Calculated properties

Pb2ZrTiO6 (lead zirconate titanate 50/50) in P4mm, under biaxial strain of -3.6% in the (100) plane, other dimensions fixed by DFT (PBE) (remark: doubtful) => CBM effective mass 0.82 m_0
GeGa2Sb2Te7 in P3m1 by rev-vdW-DF2 => DOS near E_F (about ±0.4 eV) 0.392 states/eV per atom
HfTiO4 (hafnium titanate) in P-4m2, at the lattice parameters of HfZrO4 by HSEsol => calculated band gap 3.5 eV; vs expt.: HfTiO4 (orthorhombic, Pbcn): optical gap 3.42 eV (film, annealed, indirect allowed transition, XPS Hf:Ti 0.38:0.62, optical absorption)
fluorite CdF2 in Fm-3m by DFT (PBEsol) => CBM effective mass 0.37 m_0; vs expt.: electron mass 0.4 m_e
rutile hafnium dioxide in P42/mnm, -1% (001) biaxial strain by LAK => calculated minimum direct band gap 4.648 eV; vs expt.: unstrained HfO2 (monoclinic, P21/c): smallest direct gap 5.61 eV (powder, 300 K, diffuse reflectance)
hcp cobalt metal in P63/mmc, +0.8% (0001) biaxial strain by MEAM (force field) => ΔE vs. the undeformed cell 1.617 meV atom⁻¹, avg. in-plane stress (+ = tension) 2.870 GPa
Al2NP in P3m1, +1% (11-20) biaxial strain by PET-OMAD-S (machine-learned potential) (remark: without LO-TO splitting) => highest-frequency Γ mode without LO–TO splitting 610 cm⁻¹
Ag2Se in Fm-3m, -2.4% biaxial strain in the (001) plane by DFT (PBE) => crystallographic density D_x 7.351 g/cm3, mean nearest-neighbour distance 2.789 Å, shortest Ag nearest-neighbour distance 2.789 Å, maximum distance from Ag to its first-shell neighbors 2.789 Å, strain component in the direction normal to (001) 4.612 %; vs expt.: unstrained Ag2Se (orthorhombic, P212121): density 8.2 g/cm³
Co2Ag2AlAs in P3m1 by PET-OMat-S (machine-learned potential) (remark: without LO-TO splitting) => highest-frequency Γ mode without LO–TO splitting 353 cm⁻¹
W2MoO9 in Cmmm, +1.6% biaxial strain in the (001) plane, other dimensions held by PW91 => ΔE vs. the undeformed cell 10.46 meV atom⁻¹, avg. in-plane stress (+ = tension) 6.627 GPa
WTi3O8 in P2/m, +0.75% shear deformation between [010] and [001] by r2SCAN meta-GGA (remark: doubtful) => DOS near E_F (about ±0.4 eV) 0.388 states/eV per atom
V3Sb2Se3 in P-62m, under uniaxial strain of +1.2% in the [0001] direction by PET-OMat-S (machine-learned potential) => volume 21 A^3/atom
NaSn2As2 in R-3m, under uniaxial strain of +2.4% in the [1-100] direction by DFT (PBEsol) => DOS near E_F (about ±0.2 eV) 0.277 states/eV per atom, ΔE vs. the undeformed cell 2.155 meV atom⁻¹, σ_uniaxial (tensile > 0) 1.108 GPa
Pb4SSeTe2 in P2/m, +5.4% shear deformation between [100] and [010] by HSE03 => calculated band gap 0.6 eV
SnO2 (stannic oxide) in I4/m by SevenNet-0 (machine-learned potential) => heat of formation -1.4 eV atom⁻¹; vs expt.: SnO2 (tetragonal, P42/mnm): formation enthalpy -580.7 kJ/mol, or -2.006 eV/atom (298 K)
Sn2GeSi5 in Pm by DFT (PBE) => calculated band gap 0.0 eV
Ba2TiSnO6 in P4/mmm by HSE06 hybrid DFT => calculated band gap 3.3 eV
zincblende cuprous iodide, under biaxial strain of -2.25% in the (111) plane, other dimensions fixed by DFT-LDA => CBM effective mass 0.14 m_0; vs expt.: unstrained CuI (γ, zincblende, F-43m): electron mass 0.3 m_e
CdBr2 (cadmium(II) bromide), sheet by DFT-LDA => calculated band gap 3.0 eV
Ag2InScF6 in Fm-3m by DFT (PBEsol) (remark: doubtful: the gap is so narrow that the bands may be inverted) => CBM effective mass 0.19 m_0
Mn3TeO6 (trimanganese tellurate) in R-3, under uniaxial strain of +0.5% in the [11-20] direction by DFT (PBEsol) => c-axis lattice parameter 10.67 Å, crystallographic density D_x 5.359 g/cm3, mean nearest-neighbour distance 1.994 Å, shortest O nearest-neighbour distance 1.956 Å, maximum distance from O to its first-shell neighbors 2.391 Å, mean lateral strain ε_lat -0.179 %; vs expt.: unstrained Mn3TeO6 (Mg3TeO6 type, R-3): density 5.19 g/cm³ (pycnometry); unstrained Mn3TeO6 (R-3): a = 8.852, c = 10.65 Å (5 K, neutron powder diffraction)
CuPt-ordered InGaP2, +3% (0001) biaxial strain by DFT (PBEsol) => calculated band gap 0.5 eV; vs expt.: unstrained Ga0.5In0.5P (CuPt-ordered, R3m): band gap 1.85 eV (298 K, ordered alloy, smallest gap observed)
Hf5NbCN5 in P3m1, at 4 gigapascals by optB86b-vdW => DOS near E_F (about ±0.4 eV) 0.299 states/eV per atom
CoPd in R-3m by DFT (PBEsol) => volume 13 A^3/atom
NbZrV2Si4 in Pmm2, at 12 gigapascals by SCAN => DOS near E_F (about ±0.2 eV) 0.582 states/eV per atom
Ni3Al5 in P4/mmm, -2% (001) biaxial strain by DFT (PBEsol) => ΔE vs. the undeformed cell 4.420 meV atom⁻¹, avg. in-plane stress (+ = tension) -2.943 GPa
Sc2Mn2N3Cl3 in P-6m2 by DFT (PBE) => volume 16 A^3/atom
delafossite copper indium oxide in R-3m by DFT (PBE) => a 3.360 Å, c-axis lattice parameter 17.52 Å, crystallographic density D_x 6.117 g/cm3, mean nearest-neighbour distance 1.942 Å, shortest Cu nearest-neighbour distance 1.852 Å, maximum distance from Cu to its first-shell neighbors 1.852 Å; vs expt.: a = 3.29, c = 17.39 Å (3-layer polytype, powder)
KScZr2O6 in Amm2 by DFT (PBE) => volume 14 A^3/atom
Ge2C in P3m1, at 6 gigapascals by GFN1-xTB (tight binding) => volume 15 A^3/atom
rocksalt rubidium bromide in Fm-3m by PBE0 => calculated minimum direct band gap 6.100 eV; vs expt.: band gap 7.2 eV
TaNbCN in P3m1 by PET-MAD-S 1.6 (machine-learned potential) => volume 14 A^3/atom